| formula | symmetry | case | method | result | measured |
|---|---|---|---|---|---|
| CaAl4SnSi4O16 | P-3, no. 147 | - | r2SCAN+rVV10 | shear modulus μ 45 GPa; Young modulus 118 GPa | - |
| Ba2CePtO6 | Fm-3m | - | r2SCAN+U | average volume per atom 15.0 Å³/atom | volume 14.86 Å³/atom (diffraction) |
| FeTiO3 | P-1, no. 2 | - | r2SCAN+U | average volume per atom 10.6 Å³/atom | FeTiO3 (R-3): volume 10.53 Å³/atom (diffraction) |
| PdS2 | P-1 | - | r2SCAN+rVV10 | shear modulus μ 26 GPa; Young modulus 66 GPa | - |
| Gd3Mg2Si3O11N | I-4, no. 82 | - | DFT-HSE06 | calculated electronic band gap 3.61 eV | - |
| SiC | Pbam, no. 55 | - | DFT-r2SCAN | average volume per atom 10.4 Å³/atom | SiC (R3m): volume 10.33 Å³/atom (diffraction) |
| rocksalt ZrC | - | - | DFT (LDA) | magnetic moment per atom 0.00 μ_B/atom | - |
| NdRu2P2 | I4/mmm | - | DFT-r2SCAN | bulk elastic modulus 96 GPa | - |
| Na2AgAuO2 | Fmmm, no. 69 | - | G0W0 with spin-orbit coupling | calculated electronic band gap 2.76 eV | - |
| 1T-TiS2 | - | - | r2SCAN+D4 | calculated density 3.18 g cm⁻³; ΔE vs. competing phases -28 meV atom⁻¹ | density 3.22 g/cm³ (293 K) |
| RhPt5Cu2Al2 | Amm2, no. 38 | (001) surface plane | DFT-r2SCAN | E_surf 1.78 J/m2 | - |
| MgAl2CS2 | P-3m1 | (11-22) surface | r2SCAN+rVV10 | ionization potential (IP) 5.78 eV | - |
| SrCaBe2O4 | I-4, no. 82 | - | r2SCAN+rVV10 | average volume per atom 10.6 Å³/atom | - |
| BeSiN2 | P4_12_12, no. 92 | - | DFT-r2SCAN | self-trapping energy for holes 0.06 eV; energy of the self-trapped hole level above the valence band maximum 1.08 eV | - |
| Ni5Pd4 | Immm | - | DFT-r2SCAN | shear modulus μ 76 GPa; Young modulus 201 GPa | - |
| TlAl3(BO3)4 | C2/c, no. 15 | - | r2SCAN+rVV10 | magnetic moment per atom 0.00 μ_B/atom | - |